Compound, Space group, Case, measured, Method, Result
NaLiFe₂F₇, Imma, -, -, PBE+U, volume 13.0 Å^3/atom
MgSn2GeO4, Cm, at 1 GPa, -, MS2, "calculated direct gap Eg,dir 1.213 eV"
Li₂PbNAs, P4/mmm, -, -, optB88-vdW, elastic stiffness coefficient c33 117.5 GPa; elastic stiffness coefficient c44 13.76 GPa; ν_VRH 0.303; longitudinal sound speed in the polycrystalline material 3.928 km s⁻¹; S-wave velocity of the polycrystalline material 2.090 km s⁻¹; Debye temperature (elastic) 270.0 K
Sn2S3O12, R-3, -3% biaxial strain in the (0001) plane, -, rev-vdW-DF2, volume 14.5 Å^3/atom
anti-CdCl2-type cesium oxide, R3̄m, "+2% biaxial strain in the (0001) plane, other dimensions held", "unstrained Cs2O (R-3m): smallest direct gap = 2.2 eV (powder, 4.2 K, optical absorption)", AM05, "calculated direct gap Eg,dir 1.352 eV"
In₂AlBi₃, P3m1, -, -, PET-MAD-S 1.6 (machine-learned potential), K0 38 GPa
ordered Sn₁.₅Si₃.₅C, P3m1, -, -, PET-OMAD-S (machine-learned potential), volume 20.8 Å^3/atom
27R-silicon carbide, -, -, "SiC (α, P63mc): hole mass = 1 m_e (weighted average)", r²SCAN, orientationally averaged effective hole mass (harmonic average) 0.600 m_e